* Zn3STeSe [Cc]: PET-OMAD-S (machine-learned potential) bulk modulus 61 GPa
* Y$_2$GeSi$_2$ [Immm]: HSE06 bulk modulus 83 GPa
* CuAgCdSnS$_4$ [I$\bar{4}$]: PET-MAD-S 1.6 (machine-learned potential) bulk modulus 61 GPa
* LiN3 [R-3m]: PET-OMat-S (machine-learned potential) (remark: doubtful: the cell is unstable against strain in DFT) bulk modulus 33 GPa [observed: LiN3 (C2/m): bulk modulus 19.1 GPa (equation of state)]
* ScTiIrGa [P4mm]: MACE-MPA-0 (machine-learned potential) bulk modulus 119 GPa
* K$_4$NiP$_2$S$_8$ [P$\bar{1}$]: GGA-PBEsol bulk modulus 15 GPa
* ordered Ti$_{0.2}$Zr$_{0.8}$ [I4/m]: PET-OMat-S (machine-learned potential) bulk modulus 85 GPa
* K2In2SiGe3O12 [P1]: GGA-PBEsol bulk modulus 93 GPa
* ZrSnPtSe$_6$ [Cm]: rVV10 bulk modulus 37 GPa
* Ta$_5$Cu [C2/m]: PET-OMat-S (machine-learned potential) bulk modulus 185 GPa
* LiScPb$_2$O$_6$ [R3]: MACE-MPA-0 (machine-learned potential) bulk modulus 89 GPa
* NbPtIr$_4$ [F$\bar{4}$3m]: HSE06 bulk modulus 313 GPa
* MoNi [P4/mmm]: GGA-PBEsol bulk modulus 261 GPa
* TiSn$_3$S$_8$ [R$\bar{3}$m]: PET-MAD-S 1.6 (machine-learned potential) bulk modulus 47 GPa
* AlTiZnGa [Pmmm]: HSE06 bulk modulus 115 GPa
* GaTaO$_4$ [C2/m]: SevenNet-l3i5+D3(BJ) (machine-learned potential) bulk modulus 176 GPa